Simulation summary

r2SCAN+rVV10 predicts that UBr4Cl [P-1] has a cell volume per atom of 33.7 Å^3/atom.
DFT-r2SCAN predicts that Ra2AgScO4 [P4/mmm] has a cell volume per atom of 18.5 Å^3/atom.
DFT-r2SCAN gives Ba2B2O5 [Immm] a cell volume per atom of 17.9 Å^3/atom.
r2SCAN+U+rVV10 predicts that NaLi2MnBr6 [P1] has a cell volume per atom of 24.8 Å^3/atom.
DFT-r2SCAN predicts that Sr2Mg4Ge3Si [P-4m2] has a cell volume per atom of 23.2 Å^3/atom.
DFT-r2SCAN predicts that MoFe2GaN [P4/mmm] has a cell volume per atom of 11.9 Å^3/atom.
DFT-r2SCAN gives Ir2S3 [R-3c] a cell volume per atom of 16.4 Å^3/atom.
r2SCAN+rVV10 predicts that KYGeS3 [P21/m] has a cell volume per atom of 26.3 Å^3/atom.
DFT-r2SCAN gives Sr3ZnPtO6 [R-3c] a cell volume per atom of 13.6 Å^3/atom. When Sr3ZnPtO6 (R-3c) is measured, the volume is 13.65 Å³/atom (293 K, diffraction).
DFT-r2SCAN gives TaNi6Zn5 [Cmmm] a cell volume per atom of 12.0 Å^3/atom.
DFT-r2SCAN predicts that CaIn5 [Cmmm] has a cell volume per atom of 26.1 Å^3/atom.
DFT-r2SCAN gives CaAg5Ga2 [Immm] a cell volume per atom of 19.5 Å^3/atom.
DFT-r2SCAN predicts that ZrPd5P [P4/mmm] has a cell volume per atom of 15.7 Å^3/atom.
DFT-r2SCAN gives BaGeSi [P-6m2] a cell volume per atom of 26.9 Å^3/atom.
r2SCAN+rVV10 predicts that LiInSn2Br6 [R3] has a cell volume per atom of 32.4 Å^3/atom.
r2SCAN+rVV10 predicts that RbK4AuP2 [P63/mmc] has a cell volume per atom of 32.3 Å^3/atom.
r2SCAN+rVV10 predicts that C9H10NO9Tb [P-1] has a cell volume per atom of 9.8 Å^3/atom.
DFT-r2SCAN predicts that ScNiZn4 [C2/m] has a cell volume per atom of 15.1 Å^3/atom.
r2SCAN+U gives AgCu2RuF8 [P-1] a cell volume per atom of 13.1 Å^3/atom.
DFT-r2SCAN gives Y3Mg3Co [Fd-3m] a cell volume per atom of 25.4 Å^3/atom.
r2SCAN+rVV10 gives C18H12Br2F4N2 [P-1] a cell volume per atom of 11.3 Å^3/atom. Measurements on it find a volume of 11.83 Å³/atom (100 K, diffraction).
DFT-r2SCAN gives Mg3Ni2Ga [Fd-3m] a cell volume per atom of 15.5 Å^3/atom. Measurements on Mg3Ni2Ga (Fd-3m) find a volume of 15.80 Å³/atom (293 K, diffraction).
r2SCAN+U predicts that Rb3AcNp2O9 [P-3m1] has a cell volume per atom of 17.3 Å^3/atom.
r2SCAN+U gives NaCrVF6 [P-31c] a cell volume per atom of 12.8 Å^3/atom.
DFT-r2SCAN predicts that PbPtCrO6 [P-31c] has a cell volume per atom of 11.6 Å^3/atom.
DFT-r2SCAN gives ScTiAg [Cmcm] a cell volume per atom of 19.0 Å^3/atom.
DFT-r2SCAN predicts that ScRuSb [Pnma] has a cell volume per atom of 19.1 Å^3/atom.
DFT-r2SCAN gives La4CO3 [P2/c] a cell volume per atom of 18.1 Å^3/atom.
DFT-r2SCAN predicts that Sc12Co6In [Im-3] has a cell volume per atom of 19.1 Å^3/atom.
DFT-r2SCAN gives Mg2CoPt9 [P4/mmm] a cell volume per atom of 14.9 Å^3/atom.
DFT-r2SCAN predicts that BaBr2·H2O [Pnma] has a cell volume per atom of 21.3 Å^3/atom.
DFT-r2SCAN predicts that Zr3RhPt2ZnAl2 [Amm2] has a cell volume per atom of 17.4 Å^3/atom.